First-principles data

Compound  Symmetry  System  measured  Method  Result
B2 AuZn  Pm-3m  -  C11 = 141.8 GPa (single crystal, ultrasonic pulse echo), C12 = 133.9 GPa (single crystal, experiment)  DFT (r2SCAN)  density of states within about 0.2 eV of the Fermi level 0.225 states/eV per atom; mean Fermi velocity 15.88 10⁵ m/s; shear modulus (Hill average) 24.27 GPa; Young's modulus (Hill average) 68.71 GPa; elastic constant C11 145.1 GPa; elastic constant C12 130.9 GPa
δ-hafnium mononitride  -  -2% [001] uniaxial strain  -  RPBE  density of states within about 0.2 eV of the Fermi level 0.306 states/eV per atom; mean Fermi velocity 10.73 10⁵ m/s; energy relative to the unstrained cell 7.447 meV/atom; uniaxial stress, positive in tension -10.74 GPa